Calculated properties

r2SCAN+U gives CoSbO$_{4}$ (space group #13) a mean atomic volume of 10.0 Å³/atom.

r2SCAN meta-GGA gives Cs$_{2}$TeI$_{4}$Cl$_{2}$ (space group #12) a mean atomic volume of 43.0 Å³/atom.

r2SCAN+rVV10 gives Ag$_{2}$MnSe$_{3}$S (space group #1) a mean atomic volume of 22.1 Å³/atom.

r2SCAN meta-GGA gives Mn3GaSiTe6 (space group P31c) a mean atomic volume of 27.9 Å³/atom.

r2SCAN meta-GGA gives BaFe4O7 (space group P63/m) a mean atomic volume of 13.1 Å³/atom. Measurements on BaFe4O7 (P63/m) find a volume of 13.27 Å³/atom (diffraction).

r2SCAN+rVV10 gives Pb$_{2}$ZrO$_{5}$ (space group #14) a mean atomic volume of 14.2 Å³/atom.

r2SCAN meta-GGA gives La$_{3}$Nb$_{2}$Ge$_{2}$ (space group #65) a mean atomic volume of 26.1 Å³/atom.

r2SCAN meta-GGA gives Sr$_{2}$SnWO$_{6}$ (space group #14) a mean atomic volume of 15.4 Å³/atom.

r2SCAN+rVV10 gives SnSe (space group R-3m) a mean atomic volume of 28.7 Å³/atom. Experiment gives SnSe (Fm-3m) a volume of 27.27 Å³/atom (diffraction).

r2SCAN+U gives CoPd2ZrO6 (space group P-1) a mean atomic volume of 11.4 Å³/atom.

r2SCAN meta-GGA predicts that AlRuO$_{4}$ (space group #113) has a mean atomic volume of 9.8 Å³/atom.

r2SCAN+U predicts that Ni$_{2}$SiO$_{5}$ (space group #14) has a mean atomic volume of 9.9 Å³/atom.